Task: estimate the DFT-HSE06 result for the (110) surface of MgO [Fm-3m] (22.3 Å film).
Answer: calculated lowest direct bandgap 3.551 eV
Experiment gives bulk MgO (rock-salt, Fm-3m) a band gap of 7.8 eV (approximate).

Task: estimate the PBE+D3 result for a nanosheet of CuSnO$_{2}$ [P4mm] (3 ML) (remark: doubtful).
Answer: electronic density of states near the Fermi level (within about 0.2 eV) 0.372 states/eV per atom

Task: estimate the DFT-PBEsol result for the $\mathrm{Zr_{La}}$ defect in scheelite LaNbO$_{4}$ (1 in every 4 substituted) (remark: doubtful: the moment doesn't fit the electron count, so bands are partly filled on this k-mesh).
Answer: calculated largest energy gap near the Fermi level 3.201 eV and calculated occupied-unoccupied gap 0.000 eV
Experimentally, undoped LaNbO4 (monoclinic fergusonite, C2/c) has a band gap of 4.35 eV (powder, UV-vis diffuse reflectance).

Task: estimate the DFT-PBEsol result for the $\mathrm{Al_{Ni}}$ defect in FeNiB$_{2}$ [Amm2] (1 in every 6 substituted) (remark: doubtful: it includes the strain energy of another functional's geometry).
Answer: substitution energy 1.09 eV

Task: estimate the RPBE+D3(BJ) result for the vacancy-ordered double perovskite Cs$_{2}$PbCl$_{6}$(111) surface (12.5 Å thick layer).
Answer: electron affinity 5.33 eV

Q: What does DFT-PBEsol give for hexagonal Mg4AsBr5 [P-62m]?
A: The elastic tensor component C$_{33}$ is 73.21 GPa, the elastic tensor component C$_{44}$ is 14.79 GPa, the largest normal-mode wavenumber at the simulation cell's Brillouin-zone center is 301.7 cm^-1 and the polycrystalline Poisson's ratio ν (Hill average) is 0.356.

Q: What does RPBE give for the $\mathrm{La_{Hf}}$ defect in ordered Hf$_{0.5}$Zr$_{0.5}$O$_{2}$ [P$\bar{4}$m2] (1 in every 4 substituted) (remark: doubtful: the run may have ended in a false, metastable or unconverged electronic or spin state)?
A: The calculated largest energy gap near the Fermi level is 4.117 eV.

Task: estimate the DFT-r2SCAN result for AgInSn [Amm2].
Answer: average v$_{F}$ 11.79 10⁵ m/s

Task: estimate the DFT-PBEsol result for Hf2ZrTi5N4 [Amm2].
Answer: ρ$_{calc}$ 7.759 g/cc, avg. NN distance r$_{NN}$ 2.101 angstrom, a 6.198 angstrom, unit-cell parameter b 6.947 angstrom, c-axis lattice parameter 7.392 angstrom and average distance from Zr to its 3 nearest neighbors 2.226 angstrom

Q: What does r2SCAN+D3(BJ) give for the (100) surface of Be2Cd3S4Te [I-4m2] (3.9 Å film)?
A: The calculated band-gap energy is 1.69 eV.

Task: estimate the DFT-PBEsol result for the neutral $\mathrm{V_{W}}$ defect (site 2 of 2) in ordered W$_{0.75}$Mo$_{0.25}$Si$_{2}$ [P2/m] (supercell of 24 atoms).
Answer: average nearest-neighbor outward relaxation at the defect site -0.059 angstrom and maximum atomic displacement in the host lattice 0.082 angstrom

Q: What does PBE+D3(BJ) give for a nanosheet of SnPtS$_{4}$ [C2/m] (4 ML)?
A: The calculated lowest direct bandgap is 0.916 eV.

Task: estimate the PBEsol+U result for the NiO(101) surface [P4$_{2}$/mmc] (7.3 Å thick layer) (remark: doubtful: it includes the strain energy of another functional's geometry).
Answer: specific surface energy 1.52 J m⁻²

Q: What does DFT (LDA) give for the ordered PbS$_{0.5}$Se$_{0.5}$(11$\bar{2}$0) surface [R$\bar{3}$m] (6.5 Å thick layer)?
A: The work function is 4.63 eV.

Task: estimate the DFT-PBEsol result for LaIr$_{3}$ [C2/m].
Answer: a 9.258 angstrom, unit-cell parameter b 5.345 angstrom and c-axis lattice parameter 9.318 angstrom

Task: estimate the DFT-PBE result for the Si$_{2}$N$_{2}$O(110) surface [Cmc2$_{1}$] (9.4 Å thick layer).
Answer: ionization potential 6.92 eV

Q: What does HSE06@PBE give for a nanosheet of ordered InSe$_{0.5}$S$_{0.5}$ [P6$_{3}$mc] (2 ML) (remark: doubtful)?
A: The electron affinity is 4.62 eV.

Q: What does DFT (LDA) give for the LiIn(110) surface [Pm$\bar{3}$m] (9.4 Å thick layer) (remark: doubtful)?
A: The electronic density of states near the Fermi level (within about 0.2 eV) is 0.289 states/eV per atom.

Task: estimate the DFT-PBEsol result for Au substituting for Ge in alpha-GeTe [R3m] (under -1.6% of biaxial strain in the (0001) plane, 6.25% Au).
Answer: a 4.096 angstrom, c-axis lattice parameter 10.46 angstrom, average bond length at the dopant site (6 nearest neighbors) 2.922 angstrom and change in cell volume per atom -1.089 %

Q: What does PET-OMAD-S (machine-learned potential) give for Al substituting for In in CdIn2O4 [I41/amd] (1 in 8)?
A: The substitution energy is -3.22 eV.

Task: estimate the HSE03 result for the neutral $\mathrm{V_{C}}$ defect in LiCH$_{3}$S$_{3}$ [Pna2$_{1}$] (supercell of 64 atoms).
Answer: calculated largest energy gap near the Fermi level 2.511 eV and calculated occupied-unoccupied gap 2.511 eV

Q: What does PBE+D3(BJ) give for the CuInO$_{2}$(11$\bar{2}$0) surface [P3m1] (3.5 Å thick layer)?
A: The electron affinity is 4.03 eV.

Q: What does DFT-r2SCAN give for KLaNb$_{2}$O$_{6}$ [P4/mmm]?
A: The V/N is 13.1 Å³/atom.

Task: estimate the DFT-PBE result for the ordered Cd$_{0.25}$Hg$_{0.5}$Zn$_{0.25}$S(010) surface [Cm] (10.3 Å thick layer).
Answer: avg. NN distance r$_{NN}$ 2.434 angstrom, z$_{max}$ − z$_{min}$ of the slab's atomic positions 8.784 angstrom and shortest interatomic distance 2.290 angstrom

Task: estimate the DFT (LDA) result for the ordered Ge$_{0.75}$Si$_{0.25}$(11$\bar{2}$0) surface [R3m] (H-terminated 4.0 Å slab) (remark: doubtful: it includes the strain energy of another functional's geometry).
Answer: surface formation energy with respect to the bulk and H$_{2}$ molecules 0.214 J m⁻²

Task: estimate the PET-OMat-S (machine-learned potential) result for the CaMoS$_{2}$Cl(100) surface [I$\bar{4}$m2] (5.7 Å thick layer).
Answer: specific surface energy 0.53 J m⁻²

Task: estimate the r2SCAN+D4 result for a nanosheet of Bi$_{2}$InSbTe$_{6}$ [Cm] (2 ML).
Answer: calculated band-gap energy 0.49 eV

Task: estimate the DFT-PBEsol result for Ni$_{3}$Sn$_{3}$Bi [Cm] (remark: without LO-TO splitting).
Answer: highest Γ-point phonon frequency 233 cm^-1

Task: estimate the optB88-vdW result for the AuCd(11$\bar{2}$0) surface [R$\bar{3}$m] (6.0 Å thick layer).
Answer: electronic density of states near the Fermi level (within about 0.2 eV) 0.372 states/eV per atom

Q: What does DFT-PBEsol give for alpha-cristobalite SiO$_{2}$ [P4$_{1}$2$_{1}$2]?
A: The a is 5.016 angstrom, the c-axis lattice parameter is 6.980 angstrom, the ρ$_{calc}$ is 2.272 g/cc, the avg. NN distance r$_{NN}$ is 1.630 angstrom and the shortest interatomic distance is 1.630 angstrom.
Measurements on it find a = 4.97, c = 6.93 Å (low cristobalite) and a density of 2.26 g/cm³ (cristobalite, X-ray density, phase in fly ash sintered at 1200 C, X-ray diffraction).

Q: What does PBE0@PBE give for a nanosheet of SnPtS$_{2}$Se$_{2}$ [P2/m] (2 ML)?
A: The calculated band-gap energy is 2.19 eV.

Q: What does optB86b-vdW give for the ordered Cd$_{0.5}$Zn$_{0.5}$S$_{0.5}$Se$_{0.5}$(11$\bar{2}$0) surface [R3m] (12.0 Å thick layer)?
A: The ionization potential is 5.77 eV.